We ran r2SCAN meta-GGA on Na6Te5 in Imm2 and found that its V/N is 32.0 Å³ per atom.
We ran r2SCAN meta-GGA on BaGe in Cmcm and found that its ΔEf is -0.72 eV atom⁻¹.
We ran PBEsol with the coupling to phonons on Lu2IrPd in #225 and found that its electronic specific heat coefficient γ is 4.70 mJ/(mol K²).
We ran r2SCAN meta-GGA on Ta2Sn in #63 and found that its theoretical band-gap energy is 0.00 eV.
We ran r2SCAN+rVV10 on Th2N2Se in #164 and found that its V/N is 20.1 Å³ per atom.
In the lab, LaMg2 (C15, Fd-3m) shows a superconducting temperature of 1.05 K. We ran isotropic Eliashberg theory in PBEsol on LaMg2 in P63/mmc and found that its isotropic Eliashberg Tc is 5.7 K.
When BaCa2Bi2 in #164 is calculated with r2SCAN+rVV10, the maximum zone-center phonon frequency without the nonanalytic correction is 176 cm-1, the ν (strongest IR line) is 159 cm-1, the strongest IR peak intensity normalized to the sum of all IR intensities is 50 %, the band strength A of the most intense infrared absorption is 397 km/mol per formula unit and the ΣI_IR/V (all modes) is 3.98 km/mol per Å³.
When ZnGeTe2 in #156 is calculated with r2SCAN meta-GGA, the ΔEf is -0.25 eV atom⁻¹.
We ran r2SCAN+D4 on Mo2TeO8 in #164 and found that its net magnetic moment μ is 0.00 μB per atom.
When Ti2Be2Ge in #65 is calculated with linear response in PBEsol, the electron-phonon coupling strength is 0.24.
In experiments on Hg3(AsO4)2 (P21/c), the volume is 14.58 Å³/atom (298 K, diffraction). We ran r2SCAN+rVV10 on Hg3(AsO4)2 in P21/c and found that its V/N is 14.4 Å³ per atom.
We ran r2SCAN meta-GGA on RbCd3V3O11 in #14 and found that its D_calc is 4.87 g/cc, its energy above the convex hull of competing phases is -6 meV/atom and its cohesive energy is 4.93 eV atom⁻¹.